DFT results

Q: What does HSE06@PBE give for Ga2AlSb3(100) surface in Imm2 (d_slab = 8.8 Å)?
A: The calculated band gap is 1.24 eV.

Task: estimate the PW91 result for RbBS3 in P21/c.
Answer: calculated band gap 2.34 eV

Q: What does PBE0@PBE give for a two-dimensional (2D) nanosheet of β-anhydrous magnesium chloride (1 monolayer)?
A: The calculated band gap is 8.19 eV.
As measured, bulk MgCl2 (R-3m) has a band gap of 9.2 eV.

Task: estimate the vdW-DF2 result for a two-dimensional (2D) nanosheet of epsilon-indium(II) selenide in P-6m2 (3 monolayers).
Answer: calculated band gap 0.75 eV
Experiment gives InSe (P-6m2) an optical gap of 1.9 eV (film, 2 layers, 300 K, photoluminescence).

Q: What does PBEsol give for Cs4SnTe4 in P-43m?
A: The calculated band gap is 1.24 eV.

Q: What does PBE give for a (110) film of Si2N2O (about 9 Å thick, with Sb for the outermost N)?
A: The calculated band gap is 0.68 eV.

Q: What does PBE0@PBE give for lanthanum yttriate(010) surface in P21/m (d_slab = 5.6 Å)?
A: The calculated band gap is 4.60 eV.

Task: estimate the r2SCAN result for the (010) surface of NiSb2 in Pnnm (12.8 Å film).
Answer: calculated band gap 0.00 eV

Task: estimate the PBE0@PBE result for germanium(IV) selenide(010) surface in Fdd2 (d_slab = 9.7 Å).
Answer: calculated band gap 3.11 eV
In the lab, bulk GeSe2 (amorphous) shows an optical gap of 2.1 eV (298 K).

Q: What does PBEsol+D3(BJ) give for a two-dimensional (2D) nanosheet of alpha-tin(II) oxide (1 monolayer)?
A: The calculated band gap is 2.97 eV.
In the lab, SnO (P4/nmm) shows an optical gap of 4.2 eV (nanostructure, 1 layer, electron energy-loss onset).

Q: What does AM05 give for Cr2TiS4 in C2/m?
A: The calculated band gap is 0.00 eV.

Task: estimate the LDA result for the (010) surface plane of mohite (dicopper tin trisulfide) (d_slab = 5.6 Å).
Answer: calculated band gap 0.00 eV

Q: What does PBE give for HfMoP2 in Imm2?
A: The calculated band gap is 0.00 eV.

Task: estimate the HSE06@PBE result for Mg2InGa3O8 in R-3m.
Answer: calculated band gap 4.04 eV

Q: What does r2SCAN give for calcium dicarbide(001) surface in I4/mmm (d_slab = 12.7 Å)?
A: The calculated band gap is 2.00 eV.

Task: estimate the PBE result for zinc-blende titanium(IV) carbide.
Answer: calculated band gap 0.41 eV

Q: What does WC give for ScGaBi2O6 in R3?
A: The calculated band gap is 2.82 eV.

Task: estimate the RPBE result for tantalum monophosphide(11-20) surface in P-6m2 (d_slab = 6.6 Å).
Answer: calculated band gap 0.00 eV
In the lab, bulk TaP (I41md) shows a band gap of 0 eV (metallic, no gap).

Task: estimate the HSE06@PBE result for cristobalite-type boron orthophosphate.
Answer: calculated band gap 9.42 eV

Task: estimate the GW (G0W0 from PBE) result for 3C-carborundum in F-43m.
Answer: calculated band gap 2.24 eV
Measurements on SiC (F-43m) find a band gap of 2.4 eV (beta).

Q: What does revPBE give for the (010) surface of SnGeTe2 in Cm (10.7 Å film)?
A: The calculated band gap is 0.71 eV.

Task: estimate the WC result for CaCd2As2(11-20) surface in P-3m1 (d_slab = 4.4 Å).
Answer: calculated band gap 1.31 eV

Q: What does HSE06 give for a two-dimensional (2D) nanosheet of ordered InSe0.5S0.5 in P3m1 (1 monolayer)?
A: The calculated band gap is 2.63 eV.

Q: What does PBEsol give for SnPb3Ge4Si4 in Cm?
A: The calculated band gap is 0.00 eV.

Task: estimate the HSE06 result for the (110) surface of chalcopyrite AgGaSe2 in I-42d (6.3 Å film).
Answer: calculated band gap 2.15 eV
When bulk AgGaSe2 (I-42d) is measured, the band gap is 1.76 eV (powder, room-temperature reflectance).

Task: estimate the PBEsol result for the (110) surface of AgGaTe2 in I-42d (6.7 Å film).
Answer: calculated band gap 0.79 eV
As measured, bulk AgGaTe2 (chalcopyrite, I-42d) has a band gap of 1.32 eV (direct).

Task: estimate the PBE result for thallium bismuth disulfide(11-20) surface in R-3m (d_slab = 8.3 Å).
Answer: calculated band gap 1.57 eV
In experiments on bulk TlBiS2 (R-3m), the band gap is 0.4 eV.

Task: estimate the PBE result for GaAl3PAs3(010) surface in Cm (d_slab = 4.0 Å).
Answer: calculated band gap 1.92 eV

Q: What does PBEsol+D3(BJ) give for the (11-20) surface of Hg5Se2Te3 in R3m (9.2 Å film)?
A: The calculated band gap is 0.63 eV.

Task: estimate the PBE result for α-zirconium monosilicide(010) surface (d_slab = 7.5 Å).
Answer: calculated band gap 0.00 eV
In the lab, bulk ZrSi (B27, Pnma) shows a band gap of 0 eV (metallic, no gap).

Q: What does r2SCAN give for CaAs2O6 in P-31m?
A: The calculated band gap is 4.40 eV.

Task: estimate the HSE06@PBE result for a two-dimensional (2D) nanosheet of ordered SnS0.5Se1.5 in Pc (1 monolayer).
Answer: calculated band gap 1.62 eV